Task: estimate the GGA-PBEsol result for AlN (cell parameters taken from GaN) (remark: without LO-TO splitting).
Answer: highest Γ-point phonon frequency 650 1/cm
Measurements on AlN (F-43m) find a highest zone-centre phonon of 646 cm⁻¹ (film, infrared spectroscopic ellipsometry).

Q: What does PET-MAD-S 1.6+D3(BJ) (machine-learned potential) give for SbGaSe2Te (space group R3m)?
A: The cell volume per atom is 26.1 Å³/atom.

Task: estimate the PET-OMat-S (machine-learned potential) result for Cu2Ni2Co (space group R-3m).
Answer: lowest Γ-point phonon frequency excluding acoustic modes (imaginary reported as negative) 77.89 1/cm

Q: What does GGA-PBEsol give for Zn2HgCdS4 (space group P3m1) ((0001)-plane biaxial strain: +1%)?
A: The cell volume per atom is 22.4 Å³/atom.

Q: What does GGA-PBE give for w-BN (space group P6_3mc) ((0001)-plane biaxial strain: -1.5%)?
A: The lowest Γ-point phonon frequency excluding acoustic modes (imaginary reported as negative) is 473.8 1/cm and the one-third of the trace of the high-frequency dielectric tensor is 4.607.
As measured, unstrained BN (F-43m) has an electronic permittivity of 4.5.

Q: What does r²SCAN give for Ti7HfSi8 (space group Pm) (uniaxially strained by +0.5% along [010])?
A: The longest Hf–X distance (X = first-shell neighbor) is 2.816 Å and the average transverse strain is -0.141 %.

Q: What does DFT-LDA give for AlBN2 (space group P-4m2) (+3.6% shear strain between [100] and [001])?
A: The calculated band-gap energy is 2.95 eV.

Task: estimate the GGA-PBE result for Ti3W3ZrHfSi8 (space group Pmm2).
Answer: lattice parameter along the a axis 3.136 Å, lattice parameter b 8.075 Å, unit cell dimension c 9.933 Å, mass density 7.852 g/cm3, mean distance to the closest neighbouring atom 2.624 Å and shortest Zr–neighbor distance in the first coordination shell 2.743 Å